Simulation summary

compound & space group & case & functional & remark & result & measured \\
\hline
Cd2AsI & R-3m & (10-10) plane strained biaxially by +1% & DFT (PBEsol) & - & lattice constant a 4.123 Å; lattice constant c 21.22 Å; density 6.740 g/cm³; mean distance to the nearest neighbour 2.857 Å; shortest distance from I to its first shell of neighbours 3.188 Å; longest distance from I to its first shell of neighbours 3.253 Å & - \\
Hf2TiMoSi2 & P21/m & - & WC & - & net magnetic moment 0.09 μB per atom & - \\
TlNaI2 & P4/mmm & - & RPBE & without LO-TO splitting & highest zone-center phonon frequency 91 cm⁻¹ & - \\
tungstic oxide & Pbca & - & r2SCAN+rVV10 & - & volume 13.4 Å³ per atom & WO3 (P21/c): volume 13.22 Å³/atom (diffraction) \\
InGaS2 & - & atomically thin sheet, isotropic in-plane strain of -2% & DFT (PBEsol) & doubtful & electron affinity 3.82 eV & - \\
SiZrO4 & I-4m2 & (001) plane strained biaxially by -1.2% & SevenNet-l3i5 (machine-learned potential) & - & volume 11.7 Å³ per atom & unstrained SiZrO4 (I41/amd): volume 10.90 Å³/atom (diffraction) \\
YLaCl6 & P-6 & (0001) plane strained biaxially by +3% & DFT (PBEsol) & doubtful & hole mass (harmonic mean over directions) 1.129 m_e & - \\
LiBiO2 & R-3m & - & MS2 & doubtful: it includes the strain energy of another functional's geometry & formation energy -1.39 eV per atom & - \\
TaWIr2 & P4/mmm & - & DFT (PBEsol) & - & lowest optical phonon at the zone centre (negative if imaginary) 101.1 cm⁻¹ & - \\
In3Ga3WO12 & R3 & - & DFT (PBE) & doubtful: it includes the strain energy of another functional's geometry & formation energy -1.72 eV per atom & - \\
defect chalcopyrite cadmium indium selenide & - & - & DFT (PBE) & - & calculated band gap 0.96 eV & band gap 1.3 eV (β, indirect, absorption edge) \\
rhombohedral LaAlO3 & R-3c & - & DFT (PBEsol) & - & density 6.583 g/cm³; mean distance to the nearest neighbour 2.016 Å; lattice constant a 5.353 Å; lattice constant c 13.05 Å; mean distance from the La site to its 3 nearest neighbours 2.482 Å & density 6.51 g/cm³ (rhombohedral perovskite), a = 3.79 Å (pseudo-cubic perovskite, single crystal, pseudo-cubic lattice parameter) \\
Sc2Ge2Te5 & P-3m1 & - & B3LYP & - & calculated smallest direct gap 1.560 eV & - \\
Ag2CuIn & P-6m2 & at 4 gigapascals & r2SCAN+rVV10 & - & calculated band gap 0.00 eV & - \\
HgCd3S3Te & Cm & - & SevenNet-l3i5 (machine-learned potential) & - & shear modulus (Hill average) 13.40 GPa; Young's modulus (Hill average) 36.69 GPa & - \\
Ti2PtPdSi4 & Pm & (100) plane strained biaxially by -2.4% & DFT (PBE) & - & lattice constant a 5.780 Å; lattice constant b 3.656 Å; lattice constant c 5.932 Å; density 6.750 g/cm³; mean distance to the nearest neighbour 2.474 Å; shortest distance from Ti to its first shell of neighbours 2.518 Å & - \\
SnWO5 & Pmm2 & at 12 gigapascals & DFT (PBEsol) & - & volume 13.1 Å³ per atom & - \\
TaSnS2Se2 & - & atomically thin sheet & DFT (PBE) & - & lattice constant a 3.598 Å; lattice constant b 6.724 Å; mean distance to the nearest neighbour 2.568 Å; height between the outermost atoms 3.217 Å & - \\
ScAlN2 & R3m & - & PET-OMat-S (machine-learned potential) & without LO-TO splitting & highest zone-center phonon frequency 679 cm⁻¹ & - \\
Ca3SiO & Imma & (001) plane strained biaxially by +2% & DFT (PBE) & - & volume 21.8 Å³ per atom & unstrained Ca3SiO (Pnma): volume 20.98 Å³/atom (diffraction) \\
zirconium oxide & P42/nmc & -0.5% strain applied along the [110] axis & PET-OMat-S (machine-learned potential) & - & volume 11.5 Å³ per atom & unstrained ZrO2 (P42/nmc): volume 11.16 Å³/atom (diffraction) \\
In2Al3As5 & C2 & - & SevenNet-l3i5+D3(BJ) (machine-learned potential) & - & bulk modulus 62 GPa & - \\
tellurium & Pm-3m & at 3 gigapascals & MACE-MPA-0 (machine-learned potential) & - & volume 30.6 Å³ per atom & Te (P3121) at ambient pressure: volume 33.94 Å³/atom (diffraction) \\
wurtzite magnesium monoxide & - & ε_biax = +2.25% in the (0001) plane, all other strains zero & GW (G₀W₀@PBE) & - & calculated smallest direct gap 5.173 eV & unstrained MgO (Fm-3m): band gap 7.8 eV \\
cubic perovskite strontium titanium oxide & - & - & DFT (PBEsol) & - & volume 11.8 Å³ per atom & volume 11.91 Å³/atom (diffraction) \\
Hf3ZrTi2N6 & P-1 & (001) plane strained biaxially by +1.6% & DFT-LDA & - & density of states within about 0.4 eV of the Fermi level 0.379 states/eV per atom & - \\
CaGa4O7 & C2/c & - & r2SCAN+SOC & - & calculated smallest direct gap 3.070 eV & - \\
Zn3In2S6 & P3m1 & (0001) plane strained biaxially by +3.6% & HSE06@PBE & - & calculated band gap 1.40 eV & unstrained Zn3In2S6 (P3m1): band gap 2.74 eV (powder, diffuse reflectance) \\
SnZnO2 & P-6m2 & in the unit cell of CuZnO2 & DFT (PBEsol) & - & density of states within about 0.2 eV of the Fermi level 0.213 states/eV per atom; mean Fermi velocity 5.213 10⁵ m/s & - \\
Nb4CN3 & P3m1 & - & PET-MAD-S 1.6 (machine-learned potential) & - & formation energy -1.01 eV per atom & - \\
MgCd2ZnO4 & Cm & at 5 gigapascals & PET-OMAD-S (machine-learned potential) & - & volume 13.3 Å³ per atom & - \\
BaSrTiSnO6 & Pmmm & - & r2SCAN0 & - & calculated band gap 5.02 eV & - \\